Simulation summary

[r²SCAN] MgLi2O2 (P4_2/nmc), (102) surface plane: adsorption energy of the undissociated H2 molecule with the r²SCAN meta-GGA = -0.08 eV
[r2SCAN+rVV10, against HSE06's band edges] Al2Hg3Mg2Li2S9 (P1), P at the S position: donor depth below Ec = 1.79 eV, acceptor ionisation energy (EA − EV) = 1.09 eV, depth of the defect's deepest level from the nearer band edge = 1.09 eV, acceptor-related emission peak energy = 1.39 eV, classical capture barrier = 1.06 eV
[r²SCAN] HfCuSi (Pnma): volume = 15 A^3/atom
[r2SCAN+rVV10] WVNaRb4O4F8 (Cm): rigidity modulus = 11 GPa, Young's modulus = 30 GPa
[r²SCAN] TiLaSrN3 (C2/c): net magnetization = 0.0 μB per atom
[r²SCAN] Pt (P63/mmc): volume = 15 A^3/atom; vs measured: Pt (Fm-3m): volume = 15.09 Å³/atom (diffraction)
[r²SCAN] Cu6BiO8 (Fm-3m): mass per unit volume = 5.93 g/cm³, E_compound − E_competing phases = 67 meV atom⁻¹, E_coh per atom = 4.01 eV atom⁻¹
[r²SCAN] Ni4Nb3P4S4 (R3m): mass per unit volume = 5.24 g/cm³, E_compound − E_competing phases = 125 meV atom⁻¹, E_coh per atom = 4.99 eV atom⁻¹, total density of states (TDOS) at EF = 0.38 per eV per atom
[HSE06] ordered PbZr0.5Ti0.5O4 (P2/c): theoretical energy band gap = 3.3 eV
[r²SCAN] CoFeTa (Imma), dilute Cu solute: Cu solution energy E_sol = 0.14 eV, solution energy of Cu referenced to its chemical potential at saturation = 0.14 eV, volume change per Cu solute atom = 0.7 Å3, excess of the dissolution enthalpy at saturation over its element-referenced value = 0.00 eV
[r2SCAN+rVV10] monoclinic Y2O3 (C2/m): bulk modulus = 157 GPa; vs measured: bulk modulus = 159 GPa (powder, pressure-volume equation of state)
[r²SCAN] Al3Be2As3Te2 (Imm2), (010) surface plane: adsorption energy of the undissociated NH3 molecule with the r²SCAN meta-GGA = -1.47 eV
[HSE06] Ga2GeO5 (Pnnm): theoretical energy band gap = 4.5 eV
[r2SCAN+rVV10] SrCaMgGeSiO7 (P21): theoretical energy band gap = 4.6 eV
[r2SCAN+rVV10] YRbGeO4 (Pnma), spin-unpolarized: E_f = -2.6 eV atom⁻¹
[r2SCAN+rVV10] beta-GaS, neutral Ga vacancy defect: change in total supercell magnetisation on introducing a vacancy = 0.00 μ_B
[r²SCAN] NbZr3P8 (Pm): bulk modulus = 138 GPa
[r2SCAN+rVV10] Al3Ag2Li3Se6Br2 (I-43m): volume = 24 A^3/atom
[G0W0 from r2SCAN] PbO2 (P-3m1): theoretical Eg (G0W0) = 1.28 eV; vs measured: PbO2 (β, P42/mnm): optical gap = 1.7 eV
[r2SCAN+rVV10] ZrS2 (C2/m): volume = 24 A^3/atom
[r²SCAN] Ru3Ta2Mg2 (I4/mmm): rigidity modulus = 95 GPa, Young's modulus = 229 GPa
[r2SCAN+rVV10] LiCaMgAl2SbTe4 (P1): E_f = -0.8 eV atom⁻¹
[r2SCAN+rVV10] Ga12Cs6Ge13Si4Sb5 (F-43m): mass per unit volume = 5.40 g/cm³, E_compound − E_competing phases = 60 meV atom⁻¹, E_coh per atom = 3.34 eV atom⁻¹, total density of states (TDOS) at EF = 0.21 per eV per atom
[r²SCAN] Nb4In2N3 (P-6m2): E_compound − E_competing phases = 122 meV atom⁻¹, total density of states (TDOS) at EF = 0.37 per eV per atom